PBEsol run on orthorhombic Rb2Na2TiTe4 (No. 21) finished: hole mass (harmonic mean over directions) = 0.790 m_e
TASK run on rhombohedral Cs2TaNbO6 (No. 160) finished: calculated band gap = 3.8 eV
HSE06 run on monoclinic zinc pyroarsenate (No. 12), at a pressure of 15 GPa finished: lattice constant a = 6.352 Å, lattice constant b = 8.135 Å, lattice constant c = 4.681 Å, density = 5.502 g/cm³, mean distance to the nearest neighbour = 1.714 Å, mean distance from the Zn site to its 6 nearest neighbours = 2.052 Å
r2SCAN run on rhombohedral BaMgCu2 (No. 166) finished: density = 4.824 g/cm³, mean distance to the nearest neighbour = 2.763 Å, lattice constant a = 4.540 Å, lattice constant c = 16.70 Å, mean distance from the Cu site to its 10 nearest neighbours = 2.993 Å
PBEsol run on tetragonal PNO (No. 81) (remark: without LO-TO splitting) finished: highest zone-center phonon frequency = 1257 cm⁻¹
r2SCAN run on tetragonal V2Fe3Al (No. 123) finished: volume = 12 Å³ per atom
PBEsol run on tetragonal BeAl2SiAs4 (No. 121) (remark: doubtful) finished: static dielectric constant = 12
HSE06+D3 run on monoclinic lithium metaborate (No. 15) finished: calculated band gap = 7.7 eV [measured: LiBO2 (P21/c): optical gap = 7.56 eV (vacuum-UV transmission cutoff)]
PBEsol run on LaNiAl4Ge2 (R-3m), +2% biaxial strain in the (0001) plane, other dimensions held finished: density of states within about 0.2 eV of the Fermi level = 0.246 states/eV per atom, energy relative to the unstrained cell = 10.06 meV/atom, mean in-plane stress, positive in tension = 4.017 GPa
PBEsol run on hexagonal lutetium oxysulphide (No. 194) finished: long-wavelength refractive index (mean over directions) = 2.331, birefringence (extraordinary less ordinary index) = -0.026
PBEsol run on rhombohedral BiTlF6 (No. 148) (remark: doubtful) finished: lattice constant a = 5.908 Å, lattice constant c = 15.38 Å
HSE06 run on rhombohedral NaOsF6 (No. 148) finished: volume = 14 Å³ per atom
r2SCAN run on black orthorhombic caesium lead triiodide, biaxial ε∥ = -0.5%, (001) plane (remark: without LO-TO splitting) finished: highest zone-center phonon frequency = 116 cm⁻¹
PBEsol run on cubic ZrV4W (No. 216) finished: volume = 15 Å³ per atom
PET-OMat-S+D3(BJ) (machine-learned potential) run on MgAl2Se4 (I-42m) finished: shear modulus (Hill average) = 18.19 GPa, Young's modulus (Hill average) = 47.60 GPa, energy relative to the P-42m structure = -2.27 meV/atom, Poisson's ratio (Hill average) = 0.308
r2SCAN+rVV10 run on cubic Rb2PdCuF6 (No. 225), fixed Rb2PdAgF6 cell finished: net magnetic moment = 0.1 μB per atom
PBEsol+D3(BJ) run on tetragonal SnSiO4 (No. 82), at a pressure of 7.5 GPa finished: volume = 12 Å³ per atom
PET-OMAD-S (machine-learned potential) run on orthorhombic CaGa2Se2Te2 (No. 66) finished: shear modulus (Hill average) = 17.17 GPa, Young's modulus (Hill average) = 43.61 GPa, Poisson's ratio (Hill average) = 0.270, longitudinal speed of sound in a polycrystal = 3.260 km/s, transverse speed of sound in a polycrystal = 1.830 km/s, elastic Debye temperature = 201.1 K
TM run on tetragonal LaMnGe (No. 129) finished: density of states within about 0.2 eV of the Fermi level = 0.742 states/eV per atom, spin polarisation near the Fermi level = -71.92 %, largest spin moment on one atom = 2.159 μB [measured: ordered moment = 2.41 μB (for Mn, 280 K, neutron powder diffraction)]
rMS-RPBEl run on rhombohedral NaZr2BiTe2 (No. 166), at a pressure of 3 GPa finished: volume = 27 Å³ per atom
PBEsol run on orthorhombic NbNiSi (No. 74) (remark: without LO-TO splitting) finished: highest zone-center phonon frequency = 497 cm⁻¹
r2SCAN run on trigonal LuTiSbO6 (No. 149), fixed LuHfSbO6 cell finished: mean distance to the nearest neighbour = 2.038 Å, mean distance from the Ti site to its 6 nearest neighbours = 2.002 Å
Stillinger-Weber (force field) run on tetragonal Hg5S3Te2 (No. 119) finished: elastic constant C44 = 22.66 GPa, Poisson's ratio (Hill average) = 0.357, longitudinal speed of sound in a polycrystal = 3.089 km/s, transverse speed of sound in a polycrystal = 1.455 km/s, elastic Debye temperature = 160.1 K
GFN1-xTB (tight binding) run on monoclinic W3S5Te (No. 8) (remark: doubtful: it relaxed to a cell whose proportions differ from the given one's by over 8%) finished: volume = 17 Å³ per atom
GW (G0W0@r2SCAN) run on tetragonal LiNaAlGaS4 (No. 82) finished: calculated band gap = 5.2 eV
r2SCAN run on MgO (P42/mnm) finished: calculated smallest direct gap = 4.171 eV [measured: MgO (Fm-3m): band gap = 7.8 eV (direct)]
PET-OMAD-S (machine-learned potential) run on BeCdSeTe (I212121) (remark: without LO-TO splitting) finished: highest zone-center phonon frequency = 470 cm⁻¹
PBEsol run on orthorhombic Ca2Ga2In (No. 71) finished: bulk modulus = 46 GPa
CHGNet 0.3.0 (machine-learned potential) run on ilmenite-type magnesium titanium trioxide, uniaxial [1-100] strain of -1.2% finished: energy relative to the unstrained cell = 0.829 meV/atom, uniaxial stress, positive in tension = -2.108 GPa
r2SCAN run on tetragonal hafnium monosulfide (No. 109), biaxial ε∥ = -1%, (001) plane finished: energy relative to the unstrained cell = 3.547 meV/atom, mean in-plane stress, positive in tension = -3.379 GPa
PBEsol run on trigonal NbZr5C6 (No. 164), fixed NbTi5C6 cell finished: density of states within about 0.4 eV of the Fermi level = 0.205 states/eV per atom
PBEsol run on Y3PdZn2 (P-3m1) finished: formation energy = -0.5 eV per atom